Calculated properties

When Ba4(Se2)(SeH)2F4 in I4/mmm is calculated with r²SCAN+rVV10, the volume is 22.8 A^3/atom.
When K2Zn3Te4 in P42/nnm is calculated with r²SCAN+rVV10, the net magnetic moment μ is 0.00 μ_B/atom.
When U2FeP2 in P63/mmc is calculated with DFT (PBE), the maximum atomic magnetic moment μ_max is 1.32 μ_B, the magnetization is 0.00 T and the unsigned degree of spin polarisation at EF is 0.0 %.
When BaWO3Br2 in Imm2 is calculated with r²SCAN+rVV10, the volume is 20.9 A^3/atom.
When KAu3Tl2As2 in R-3m is calculated with r²SCAN+rVV10, the formation energy is -0.21 eV atom⁻¹.
We ran r²SCAN+rVV10 on SrHg2F6 in P-62m and found that its volume is 13.2 A^3/atom.
We ran rev-vdW-DF2 on LiBrO4 in Cmcm and found that its volume is 12.7 A^3/atom.
When NbNiGa in Cmcm is calculated with r2SCAN meta-GGA, the volume is 13.9 A^3/atom.
We ran r2SCAN meta-GGA on Mn3Cu4Au2Al3 in P-3m1 and found that its formation energy is -0.26 eV atom⁻¹.
We ran r2SCAN meta-GGA on KMnFeS3 in C2221 and found that its formation energy is -1.02 eV atom⁻¹.
When MgCdSn in F-43m is calculated with r2SCAN meta-GGA, the net magnetic moment μ is 0.00 μ_B/atom.
When Ni7O8 in P21/m (pH: 13) is calculated with a Pourbaix diagram (r²SCAN+U, with tabulated energies of ions and oxides), the thermodynamic driving force for aqueous decomposition at pH 13 and a potential of 1.6 V is 0.26 eV atom⁻¹, the dissolved plus gaseous atom fraction on an O- and H-free basis (pH = 13, E = 1.6 V) is 0.0 % and the PBR based on oxygen-containing solid products (pH 13, 1.6 V) is 1.5.
When CsPbAs in P3m1 is calculated with r²SCAN+rVV10, the shear modulus μ is 12.5 GPa and the Young modulus is 32.1 GPa.
When cubic RbPbBr3 is calculated with r2SCAN meta-GGA, the volume is 41.5 A^3/atom.
When cubic Gd2O3 is calculated with r2SCAN meta-GGA, the crystallographic density Dx is 7.64 g/cm^3, the decomposition energy ΔEd (compound minus competing phases) is -473 meV atom⁻¹ and the cohesive energy (E_coh) is 7.03 eV atom⁻¹. Experimentally, Gd2O3 (Ia-3) has a density of 7.41 g/cm³ (cubic).
When LaY2Ni9 in R-3m is calculated with r2SCAN meta-GGA, the formation energy is -0.32 eV atom⁻¹.